| Compound | Symmetry | Case | Functional | Result | measured |
|---|---|---|---|---|---|
| Ba2ZnH6 | Fm-3m | - | r²SCAN | formation energy -0.48 eV/atom | - |
| antiperovskite rubidium auride oxide | Pm3̄m, No. 221 | - | HSE | calculated least direct gap 1.08 eV | - |
| I₆Pb₂Sr | P3̄1m, No. 162 | - | r2SCAN+rVV10 | formation energy -1.13 eV/atom | - |
| MnPdF4 | I-4m2 | - | r2SCAN+U | volume 14.9 Å³/atom | - |
| demicheleite-(I) (bismuth sulfoiodide) | - | - | HSE | calculated least direct gap 2.45 eV | smallest direct gap 1.63 eV (room-temperature photoluminescence peak) |
| KTlCl4 | I41/a | - | HSE | calculated band gap 3.65 eV | - |
| Cs4NiO2Br3 | P-1 | - | r2SCAN+U | density 3.83 g/cm³; energy above competing phases 14 meV/atom | - |
| Ac₂CoMnO₆ | C2/m, No. 12 | - | r2SCAN+U fit to orders, mean field | mean-field Curie temperature by the fit to orders 483 K | - |
| Ge₃O₁₀Ti₂ | P4̄2₁m, No. 113 | - | r²SCAN | formation energy -2.39 eV/atom | - |
| CoF₆LiNi | P4₂nm, No. 102 | - | r2SCAN+U | largest altermagnetic splitting 0.18 eV; mean altermagnetic splitting 0.029 eV; lead of the best altermagnetic order over the best other 2.8 meV per magnetic atom | - |
| AlBr₂LiSe | Cc, No. 9 | gap: HSE06, wavelength: 589, thickness: 500 | an independent-particle absorption spectrum (r2SCAN, shifted to HSE06's gap) | Abbe number 26.3 | - |
| AsLaSrTe | P4/mmm, No. 123 | - | GGA-PBE | volume 33.3 Å³/atom | - |
| CdCu₂Te₅Y₂ | R3m, No. 160 | - | HSE | calculated band gap 1.07 eV | - |
| CsPt₄Si₄ | I4/m, No. 87 | - | r²SCAN | shear modulus 34.3 GPa; Young's modulus 92.8 GPa | - |
| O₂Sb₂Se₃Sr₂ | C2/c, No. 15 | start: r²SCAN | GW (G₀W₀@r2SCAN) | calculated band gap 2.51 eV | O2Sb2Se3Sr2 (P21/c): optical gap 1.72 eV (at an unstated temperature, by diffuse reflectance, on a powder) |
| CaCl₄NaRb | P4₁22, No. 91 | - | r2SCAN+rVV10 | net magnetic moment 0.00 μB/atom | - |
| thulium hydroxide | Pna2₁, No. 33 | - | optB86b-vdW | density 5.40 g/cm³ | Tm(OH)3 (P63/m): density 6.28 g/cm³ |
| Li₃N₄W₂ | R3̄m, No. 166 | - | r²SCAN | net magnetic moment 0.00 μB/atom | - |
| B₂Mn₄MoSi | I4/mcm, No. 140 | - | r²SCAN | density 6.68 g/cm³; energy above competing phases 120 meV/atom; cohesive energy 4.73 eV/atom; states at Fermi level 0.41 per eV per atom | - |
| BrI₃Ta | C2, No. 5 | - | DD-r2SCANH with spin-orbit coupling | excess of the least direct gap over the band gap by DD-r2SCANH 0.00 eV | - |
| F₁₃Fe₄ | Cm, No. 8 | - | PBE+U | calculated band gap 0.94 eV | - |
| AsMnTc | Pnma, No. 62 | - | r²SCAN | net magnetic moment 0.00 μB/atom | - |
| Mn₂O₃Zn | P3m1, No. 156 | - | r²SCAN | net magnetic moment 0.00 μB/atom | - |
| ZrNbP | Pnma | - | GGA-PBE | density 6.95 g/cm³; energy above competing phases -103 meV/atom; cohesive energy 6.67 eV/atom; states at Fermi level 0.50 per eV per atom | - |
| KNaSe | Pnma, No. 62 | - | r²SCAN | formation energy -1.31 eV/atom | - |
| copper tungsten sulfide | P4̄2c, No. 112 | - | r²SCAN | volume 22.8 Å³/atom | - |
| LaMn₃O₁₂V₄ | Im3̄, No. 204 | double counting: following, kelvin: 600 | PBEsol+DMFT at 600 K, paramagnetic | paramagnet's gap by DMFT 0.2 eV; paramagnet's largest lasting local moment along one axis by DMFT 4.0 μB; largest instantaneous local moment along one axis by DMFT 4.02 μB | - |
| potassium chromite | R3̄m, No. 166 | - | r²SCAN | density 4.28 g/cm³; energy above competing phases -52 meV/atom; cohesive energy 4.65 eV/atom | - |
| Cu₂O₄Zn | I4₁/a, No. 88 | - | r²SCAN | formation energy -0.85 eV/atom | - |
| Li3PS4 | P-43m | - | r²SCAN | shear modulus 6 GPa; Young's modulus 16 GPa | Li3PS4 (amorphous): Young's modulus 17 GPa (75Li2S-25P2S5 glass, approximate, compression stress-strain curve) |
| F₁₂Fe₂Li₃Mn | I4₁md, No. 109 | transition: Néel | r2SCAN+U fit to orders, Monte Carlo | Néel temperature by the fit to orders 92 K | - |
| F₄FeLi₂ | C2/m, No. 12 | - | r2SCAN+U | density 3.24 g/cm³ | - |